When AlBr₂N₂Nb [Pm] is calculated with PBE+D3(BJ), the volume is 17.3 Å³ per atom. When Co3O4 [Fd-3m] (+1.5% uniaxial strain along [001]) is calculated with PET-MAD-S 1.6 (machine-learned potential), the volume is 9.0 Å³ per atom. In experiments on unstrained Co3O4 (Fd-3m), the volume is 9.37 Å³/atom (diffraction). We ran rev-vdW-DF2 on Ge₄SSe₃ [P1̄] and found that its volume is 22.8 Å³ per atom. We ran MACE-MPA-0 (machine-learned potential) on SSeZn₂ [P3m1] and found that its volume is 22.0 Å³ per atom.